Calculated properties

Ge5S2SeTe2 (I4mm) was studied in LAK, where its reflectance at 589 nm equals 56.67 %, its refractive index at 589 nm equals 3.889, its extinction coefficient at 589 nm equals 3.464, its refractive index at 193 nm equals 0.923 and its extinction coefficient at 193 nm equals 2.056.

Within r²SCAN, MgIrZn2O6 (R3) is found to have a density of states within about 0.2 eV of the Fermi level of 0.629 states/eV per atom.

Within HISS, CH7N7O4 (Pc) (under biaxial strain of -3% in the (001) plane) (remark: doubtful) is found to have a hole mass (harmonic mean over directions) of 3.380 m_e.

Within HSE06, potassium sodium phosphide (KNa2P) (Pmmn) is found to have a theoretical band gap of 0.89 eV.

CoPd2Zn (P4mm) (+1.5% biaxial strain in the (001) plane) was studied in r²SCAN, where its density of states within about 0.2 eV of the Fermi level equals 0.564 states/eV per atom, its mean Fermi velocity equals 3.978 10⁵ m/s, its spin polarisation near the Fermi level equals -35.55 %, its largest spin moment on one atom equals 1.936 μB, its orbital moment of the most magnetic element equals 0.097 μB and its energy relative to the unstrained cell equals 2.798 meV/atom.

the Pd-Cu-Sn compound Pd2Cu7Sn3 (P3m1) was studied in TM (remark: doubtful: it includes the strain energy of another functional's geometry), where its energy of formation equals -0.17 eV per atom.

CrVO4 (C2/m) was studied in GGA-PBEsol, where its net moment equals 0.50 μB per atom.

Al6ScBN8 (P3m1) was studied in SevenNet-l3i5 (machine-learned potential), where its energy of formation equals -1.27 eV per atom.

SnTiS2Se2 (P-3m1) was studied in B3PW91 (remark: doubtful), where its theoretical smallest direct gap equals 1.180 eV.

calcium lanthanum platinum silicide (CaLaPt2Si4) (Amm2) was studied in r²SCAN, where its density of states within about 0.2 eV of the Fermi level equals 0.376 states/eV per atom, its shear modulus (Hill average) equals 53.34 GPa, its Young's modulus (Hill average) equals 138.6 GPa, its Poisson's ratio (Hill average) equals 0.299, its longitudinal speed of sound in a polycrystal equals 5.028 km/s and its transverse speed of sound in a polycrystal equals 2.691 km/s.

Within GGA-PBEsol, the Ti-Sn compound TiSn (P63/mmc) (remark: doubtful) is found to have a mean Fermi velocity of 2.815 10⁵ m/s.

Co5Al (P-62m) was studied in LDA, where its density of states within about 0.2 eV of the Fermi level equals 1.301 states/eV per atom, its spin polarisation near the Fermi level equals -59.14 % and its largest spin moment on one atom equals 1.328 μB.

TiSr3GeO7 (I4mm) was studied in GGA-PBEsol, where its hole mass (harmonic mean over directions) equals 1.470 m_e.

uranium cobalt silicide (UCo2Si2) (P4/nmm) was studied in PET-OMat-S (machine-learned potential), where its volume equals 14.2 Å³ per atom.

SnVS2Se2 (Pm) (under biaxial strain of +3% in the (100) plane) was studied in rev-vdW-DF2, where its longest distance from Se to its first shell of neighbours equals 2.723 Å and its strain normal to the (100) plane equals -3.377 %.

Within LDA, the Y-Ni-Au compound YNiAu4 (F-43m) (same cell size and shape as YPdAu4) is found to have a density of states within about 0.2 eV of the Fermi level of 0.633 states/eV per atom.

titanium nickel sulfide (Ti3NiS6) (R-3) (+3% uniaxial strain parallel to [1-100]) was studied in r²SCAN, where its lattice constant a equals 6.007 Å, its lattice constant c equals 16.82 Å, its density equals 3.808 g/cm³, its mean distance to the nearest neighbour equals 2.388 Å, its shortest distance from Ni to its first shell of neighbours equals 2.346 Å and its longest distance from Ni to its first shell of neighbours equals 2.410 Å. Measurements on unstrained Ti3NiS6 (R-3) find a = 5.88, c = 16.98 Å (diffraction).

lanthanum lutetium copper oxide (LaLuCu2O6) (R32) (12 GPa) was studied in PBEsol+DMFT, where its largest lasting moment of a d shell in the paramagnet equals 0.094 μB, its largest instantaneous moment of a d shell equals 0.946 μB and its mass enhancement of the quasiparticles equals 1.300.

Within MS1, Co8Fe4SiGe3 (Pm-3m) is found to have a net moment of 1.50 μB per atom.

Within PET-MAD-S 1.6 (machine-learned potential), the Nb-Au compound Nb4Au3 (P6/mmm) is found to have a volume of 17.9 Å³ per atom.

Cd2Zn2Hg2S3Se3 (P1) was studied in MACE-MPA-0 (machine-learned potential), where its volume equals 26.2 Å³ per atom.

copper chromium bromide (Cu2CrBr6) (R3) was studied in optPBE-vdW, where its density of states within about 0.2 eV of the Fermi level equals 1.039 states/eV per atom, its spin polarisation near the Fermi level equals 66.27 % and its largest spin moment on one atom equals 2.830 μB.

Within MS-B86bl, CsAsCl6 (F-43m) is found to have a mean electron mass of 1.57 electron masses.

Within OFR2, the Ti-Ru-Ni-Ga compound TiRuNi3Ga3 (Amm2) is found to have a density of states within about 0.2 eV of the Fermi level of 0.633 states/eV per atom.

Within TM, Cd4OTe3 (P3m1) is found to have a theoretical band gap of 0.00 eV.

iron palladium sulfide (FePdS2) (P-6m2) was studied in HSE06, where its volume equals 17.0 Å³ per atom.

scheelite strontium tungsten oxide (-3.6% (110) biaxial strain, out-of-plane dimension fixed) was studied in r²SCAN, where its mean in-plane stress, positive in tension equals -7.423 GPa.

Within PET-MAD-S 1.6 (machine-learned potential), the Ca-Y compound Ca3Y (Cmmm) (8 GPa) is found to have a volume of 30.2 Å³ per atom.

CaSnTeO6 (P312) (+3% uniaxial strain along [1-100]) was studied in HSE06, where its mean electron mass equals 0.41 electron masses.

Ga2CdZnCu2S6 (P1) (+2.4% (001) biaxial strain, out-of-plane dimension fixed) was studied in GGA-PBEsol, where its energy relative to the unstrained cell equals 12.52 meV/atom and its mean in-plane stress, positive in tension equals 4.080 GPa.

lead hafnium oxide (Pb2HfO4) (I4/mmm) was studied in BLYP, where its volume equals 16.5 Å³ per atom.

gallium orthovanadate (GaVO4) (P2/c) was studied in r²SCAN, where its mean electron mass equals 1.72 electron masses.